Calculated properties

We ran r2SCAN+rVV10 on Sb<sub>2</sub>Te<sub>3</sub> [R-3m, No. 166] (-3% biaxial strain parallel to (0001)) and found that its volume is 32.0 Å^3/atom. In the lab, unstrained Sb2Te3 (R-3m) shows a volume of 31.97 Å³/atom (302 K, diffraction).
When Ge<sub>11</sub>C [P3m1, No. 156] (+0.8% biaxial strain parallel to (0001)) is calculated with SCAN, the DOS within ~0.4 eV of E<sub>F</sub> is 0.077 states/eV per atom.